DFT results

Pb4SSeTe2 (P3m1, #156)
functional: PBE0
calculated band gap E_g: 2.04 eV

W2MoSi6 (C222, #21), +1% (001) biaxial strain
functional: rev-vdW-DF2
calculated band gap E_g: 0.00 eV

HfAgGa2 (P4/mmm), -1.5% biaxial strain in the (001) plane
functional: PBE
calculated band gap E_g: 0.00 eV

Zn2SSe (P-4m2, #115), (001) biaxial strain, ε_∥ = +1.5%, ε_⊥ = 0
functional: HSE06@PBE
calculated band gap E_g: 2.39 eV

TaCl5 (P2_1/c, #14)
functional: optB88-vdW
calculated band gap E_g: 2.58 eV

MoWO6 (P4/mmm), +1.5% biaxial strain in the (001) plane
functional: PBEsol
remark: doubtful: the gap is so narrow that the bands may be crossed or inverted
calculated band gap E_g: 0.13 eV

FePtPdNi (Pmmm, #47), uniaxially strained by +2% along [010], zero transverse strain
functional: PBEsol
calculated band gap E_g: 0.00 eV

S (P3_121, #152)
functional: HSE06@PBE
calculated band gap E_g: 2.76 eV
lab value: S (Fddd): band gap = 2.6 eV (300 K)

Al7PAs6 (Imm2, #44), (001) biaxial strain, ε_∥ = +1%, ε_⊥ = 0
functional: PBE
calculated band gap E_g: 1.47 eV

InGaP2 (P3m1, #156)
functional: GW (G0W0 from PBE)
calculated band gap E_g: 1.27 eV
lab value: InGaP2 (alloy, F-43m): band gap = 1.9 eV (295 K)

GaAlN2 (Pmn21)
functional: GW (G0W0 from PBE)
calculated band gap E_g: 4.36 eV

Ti2PtNiGe2 (P-4m2, #115)
functional: r2SCAN
calculated band gap E_g: 0.42 eV

Li2TaNbO6 (R3, #146)
functional: PBE0@PBE
calculated band gap E_g: 6.14 eV

BN (P63/mmc), started as NiAs type
functional: GW (G0W0 from LDA)
calculated band gap E_g: 2.16 eV
lab value: BN (phase not stated): band gap = 6.4 eV (300 K, indirect)

Sb4S3SeTe2, two-dimensional crystal
functional: HSE06
calculated band gap E_g: 1.07 eV

Ti4S2Se3Te3 (P3m1)
functional: r²SCAN+rVV10+SOC
calculated band gap E_g: 0.00 eV

IrP4 (Immm)
functional: PBE+D3(BJ)
calculated band gap E_g: 0.00 eV

GaHfN2F (P-6m2)
functional: HSE06
calculated band gap E_g: 2.85 eV

Ge3Si3N8 (P-6), +1% uniaxial strain along [0001]
functional: HSE06@PBE
calculated band gap E_g: 4.30 eV

RbCuTiN2 (P-4m2, #115), uniaxially strained by +3% along [100], zero transverse strain
functional: PBE
calculated band gap E_g: 0.52 eV

Mn2AsPS6, two-dimensional crystal, biaxial strain ε_∥ = +6%
functional: PBEsol
remark: doubtful: the run may have ended in a false, metastable or unconverged electronic or spin state
calculated band gap E_g: 0.00 eV

SiC (P3m1, #156), +2.4% (10-10) biaxial strain
functional: GW (G0W0 from PBEsol)
calculated band gap E_g: 2.25 eV
lab value: unstrained SiC (8H, P63mc): band gap = 2.86 eV (indirect, exciton gap)

ZrTiGe2 (Amm2, #38), +2% (001) biaxial strain
functional: AM05
calculated band gap E_g: 0.00 eV

NaFeNb2O6 (P4/mmm, #123)
functional: PBE
calculated band gap E_g: 0.00 eV

Bi2Sb2S3Te3 (Cm), -1% biaxial strain in the (010) plane
functional: LDA
calculated band gap E_g: 0.29 eV

WMoS4 (P-6m2, #187), +2% (0001) biaxial strain
functional: HSE06
calculated band gap E_g: 1.01 eV
lab value: unstrained WMoS4 (alloy, P63/mmc): band gap = 1.4 eV (photoluminescence at ambient conditions)

Na4LiBr5 (I4/mmm, #139), under uniaxial strain of -0.5% in the [001] direction
functional: r2SCAN
calculated band gap E_g: 5.02 eV

MgZn3O4 (P3m1, #156), -0.5% (0001) biaxial strain
functional: PBE
calculated band gap E_g: 1.14 eV
lab value: Mg0.25Zn0.75O (alloy, wurtzite, P63mc): band gap = 3.8 eV (film, 300 K, optical absorption)

TaWC2 (Pmm2, #25), -1% (001) biaxial strain
functional: RPBE
calculated band gap E_g: 0.00 eV

15R-ZnS (R3m, #160), [1-100], [0001] shear strain component = +3.38%
functional: mBJ
calculated band gap E_g: 3.77 eV
lab value: unstrained ZnS (phase not stated): band gap = 3.54 eV (298 K)

Pt3TeSe5 (P31m, #157), uniaxially strained by +3% along [11-20], zero transverse strain
functional: LDA
calculated band gap E_g: 0.00 eV

AlSb, under uniaxial strain of -1% in the [111] direction
functional: HSE06@PBE
calculated band gap E_g: 1.66 eV
lab value: unstrained AlSb (sphalerite, F-43m): band gap = 1.6 eV (298 K)